First-principles data

EAM (force field) gives the (110) surface of Cu7Al3 in C2/m (3.6 Å film) (remark: doubtful: the cells may differ in a second way, such as a distortion that only some of them made, so their differences needn't come from the stated change) a surface energy of 1.66 J/m².
TPSS predicts that Ag_Mo in molybdenum diphosphide in No. 36 (doped with 25% silver) has a density of states within about 0.4 eV of the Fermi level of 0.325 states/eV per atom.
In the lab, Ca2H3Br (P-3m1) shows a = 3.914, c = 6.97 Å (cell quoted from ICSD entry 420928). HSE06 gives Ca₂H₃Br in No. 164 a lattice constant a of 3.903 Å and a lattice constant c of 6.877 Å.
PBEsol predicts that the cobalt phosphoselenide (001) surface in No. 61 (11.1 Å thick film) has an electron affinity of 4.61 eV.
rVV10 predicts that a sheet of RuI3 in R-3 (2 layers) has a theoretical band gap of 0.00 eV.
r2SCAN gives Ag substituting for Cu (next to 8 Cu and 4 Rh) in RhNiCu6 in P4/mmm (1 in 24) a substitution energy of 0.72 eV.
PBEsol predicts that Al₂GaP₃ in No. 157 has a volume of 20.4 Å³ per atom.
r2SCAN gives the gadolinium orthovanadate (100) surface in No. 141 (7.2 Å thick film) a magnetic moment of 1.17 μB per atom.
r2SCAN+SOC predicts that Al_Cu in SnCu₃ in No. 194 (1 of 18 replaced) has a density of states within about 0.4 eV of the Fermi level of 0.232 states/eV per atom.
PBEsol gives AlMnSi in No. 62 a volume of 11.9 Å³ per atom.
PBEsol gives the (001) surface of Zr3Zn2O in P4132 (5.4 Å film) a surface energy of 1.93 J/m².
r2SCAN gives the Ru₂WTi₃ (110) surface in No. 123 (6.5 Å thick film) a work function of 4.66 eV.